{"formula": "zinc blende boron phosphide", "xc": "HSE06", "me* [m₀]": 0.30, "expt.": "electron mass = 0.67 m_e (zincblende, 300 K)"}
{"formula": "Pd₂NiPtSi₂", "sg": "Pmm2, No. 25", "case": "3/3 superlattice", "xc": "r2SCAN", "D(E) averaged from about 0.4 eV below to about 0.4 eV above EF [states/eV per atom]": 0.200}
{"formula": "rhombohedral copper scandium oxide", "xc": "MS2", "formation enthalpy [eV per atom]": -2.5}
{"formula": "Fe₆AlGa", "sg": "Pmmn, No. 59", "case": "2/2 superlattice", "xc": "PBEsol", "net magnetization [μB/atom]": 1.5}
{"formula": "FePtMn₂Co₂Ni₂", "sg": "Amm2, No. 38", "case": "1/1 superlattice", "xc": "SevenNet-0 (machine-learned potential)", "average volume per atom [Å³ per atom]": 12}
{"formula": "LaSc₃As₂P₂", "sg": "Cmm2, No. 35", "case": "2/2 superlattice", "xc": "PBEsol", "average volume per atom [Å³ per atom]": 21}
{"formula": "SrCaMgH6", "sg": "P3m1", "case": "1 + 1 superlattice", "xc": "LMBJ", "me* [m₀]": 0.60}
{"formula": "ZnCdS₂", "sg": "P4/nmm, No. 129", "case": "2/2 superlattice", "xc": "r2SCAN", "calculated bandgap [eV]": 0.4}
{"formula": "SrHgBi", "sg": "P6₃mc, No. 186", "xc": "r2SCAN", "remark": "doubtful", "average volume per atom [Å³ per atom]": 32}
{"formula": "rutile-type calcium chloride", "xc": "LDA", "average volume per atom [Å³ per atom]": 26, "expt.": "CaCl2 (Pnnm): volume = 28.09 Å³/atom (diffraction)"}
{"formula": "ScInTe₂", "sg": "R3m, No. 160", "xc": "HSE06", "remark": "doubtful: it includes the strain energy of another functional's geometry", "formation enthalpy [eV per atom]": -1.0}
{"formula": "SnGeSe₄", "sg": "I4̄, No. 82", "case": "1/1 superlattice", "xc": "MACE-MPA-0+D3(BJ) (machine-learned potential)", "average volume per atom [Å³ per atom]": 28}